According to r²SCAN, tetragonal Cu$_2$CdCl$_4$ in I$\bar{4}$2m has a calculated band-gap energy of 1.03 eV.

At the HSE06 level, trigonal Hf$_2$Zr$_2$SSe$_7$ in P3m1 ((0001) biaxial strain, ε = +1.5%) shows a calculated E$_g$^dir of 1.833 eV.

At the HSE06 level, trigonal Rh$_5$Co in P$\bar{3}$m1 (under biaxial strain of +1% in the (0001) plane, other dimensions fixed) shows a magnetic moment per atom of 0.58 μB per atom.

At the HSE06 level, Ti6NiIn in Pm-3 (at 1.5 GPa) shows a DOS within ~0.2 eV of E$_F$ of 0.671 states/eV per atom.

At the GGA-PBEsol level, triclinic Zn$_3$PbCd$_6$S$_2$Te$_8$ in P1 (remark: doubtful) shows a directionally averaged hole effective mass (harmonic mean) of 1.367 m_e.

According to mBEEF, monoclinic BeCd$_2$Te$_2$Se in Cm has a directionally averaged hole effective mass (harmonic mean) of 0.308 m_e.

When BaF2 (Fm-3m) at ambient pressure is measured, the smallest direct gap is 11.0 eV (far-UV reflectance). At the WC level, Ni2In-type barium fluoride (pressure: 4 GPa) shows a calculated E$_g$^dir of 5.943 eV.

According to r²SCAN, monoclinic MgHg$_2$S$_3$ in Cc has an average electron effective mass of 0.14 m_e.